Computed values

Within DFT (r2SCAN), Ti3TaGa2N2 (P3m1) is found to have a rigidity modulus of 115 GPa and an elastic modulus of 286 GPa.

Within DFT (r2SCAN), Mg16ZnAl12 (I-43m) (nonmagnetic calculation) is found to have a rigidity modulus of 32 GPa and an elastic modulus of 80.3 GPa.

211 MAX phase Cr2AlC was studied in DFT (r2SCAN), where its rigidity modulus equals 134 GPa and its elastic modulus equals 317 GPa. As measured, Cr2AlC (P63/mmc) has a shear modulus of 105 GPa (polycrystal, ultrasonic speeds of sound) and a Young's modulus of 288 GPa (sample of density 5.1 g/cm3).

rock-salt ThC (Fm-3m) (nonmagnetic calculation) was studied in DFT (r2SCAN), where its rigidity modulus equals 78.1 GPa and its elastic modulus equals 198 GPa.